Calculated properties

r2SCAN+D3(BJ) gives monoclinic hafnium zirconium titanium selenide HfZrTi2Se8 (#10) a cell volume per atom of 23.6 A^3/atom.

PET-OMat-S+D3(BJ) (machine-learned potential) gives tetragonal LiOH (#129) (ε_biax = -1% in the (001) plane) a cell volume per atom of 8.3 A^3/atom. When unstrained LiOH (P4/nmm) is measured, the volume is 9.08 Å³/atom (diffraction).

r²SCAN gives monoclinic In5Ga3P3Sb5 (#6) a cell volume per atom of 29.1 A^3/atom.

r²SCAN gives zinc-blende InSb (F-43m) a cell volume per atom of 35.2 A^3/atom. Experimentally, it has a volume of 33.98 Å³/atom (diffraction).